According to r2SCAN, 2H-AlAuO2 has a volume per atom of 11 Å³ per atom.
At the HSE06+D3(BJ) level, Al4TeS3 (space group Cm) shows a volume per atom of 23 Å³ per atom.
According to MS0, AgYSe2 (space group Pmm2) has a volume per atom of 24 Å³ per atom.
At the revPBE0+SOC level, CdThNAs (space group R-3m) (-0.75% strain applied along the [11-20] axis) shows a volume per atom of 21 Å³ per atom.
At the PBEsol level, ScIr2In (space group Fm-3m) shows a volume per atom of 16 Å³ per atom.
At the r2SCAN level, calcium sulfide (space group P63/mmc) shows a volume per atom of 24 Å³ per atom. In experiments on CaS (Fm-3m), the volume is 23.03 Å³/atom (diffraction).
According to LDA, GaF3 (space group R-3c) has a volume per atom of 11 Å³ per atom. When it is measured, the volume is 11.77 Å³/atom (293 K, diffraction).
At the r2SCAN level, CaZnGa2 (space group R-3m) shows a volume per atom of 21 Å³ per atom.
According to PBEsol, ordered Mo3Ge0.5Si0.5 (space group Pm-3) has a volume per atom of 15 Å³ per atom.
According to r2SCAN, RuLaSi3 (space group I4mm) has a volume per atom of 18 Å³ per atom.
At the HSE06 level, Si5CGe4 (space group R3m) (-1% strain applied along the [0001] axis) shows a volume per atom of 19 Å³ per atom.
According to PBEsol, IrCo3Sb4Te4 (space group R3) has a volume per atom of 20 Å³ per atom.